compound  space group  case  method  remark  result  measured
Sc3In2N5  I4/mmm  +1% biaxial strain in the (001) plane  r2SCAN+D3(BJ)  without LO-TO splitting  highest optical phonon frequency at Γ 657 cm^-1  -
lithium scandate (LiScO$_2$)  P4$_1$2$_1$2, No. 92  -  rigid-ion Morse (force field)  without LO-TO splitting  highest optical phonon frequency at Γ 804 cm^-1  -
GeBiSbTe4  -  free-standing 2D crystal, -1% biaxial strain in its plane  PBE  -  strain energy 1.508 meV/atom; mean in-plane 2D stress (positive = tensile) -1.070 N/m  -
SrAl$_2$HfO$_6$  Imm2, No. 44  biaxial ε$_∥$ = +3%, (100) plane  HSE06@PBE  -  calculated smallest valence-to-conduction band gap at the same k-point 6.008 eV  -
α-cesium chloride  -  biaxial ε$_∥$ = -1.5%, (111) plane  r²SCAN  -  strain energy 2.086 meV/atom; average in-plane normal stress (+ tensile, − compressive) -0.541 GPa  -
MgCdSn8Se10  P3m1  on the lattice of MgCdZn8Se10  PBEsol  -  density of states within about 0.4 eV of the Fermi energy 0.367 states/eV per atom  -
ordered Ta$_{2.5}$Nb$_{0.5}$Sb  P$\bar{4}$m2, No. 115  biaxial ε$_∥$ = -1%, (001) plane  r²SCAN  -  lattice constant a 5.228 angstrom; unit cell dimension c 5.298 angstrom; crystal density 14.24 g/cc; ⟨d$_{NN}$⟩ 2.698 angstrom; minimum first-shell distance around Sb 2.923 angstrom; distance from antimony to the furthest atom in its first coordination sphere 2.954 angstrom  -
ordered Zn$_{0.25}$Cd$_{0.75}$O  P$\bar{4}$3m, No. 215  biaxial ε$_∥$ = -0.5%, (001) plane  PBE  -  calculated electronic band gap 0.00 eV  unstrained Zn0.25Cd0.75O (alloy, Fm-3m): optical gap 2.8 eV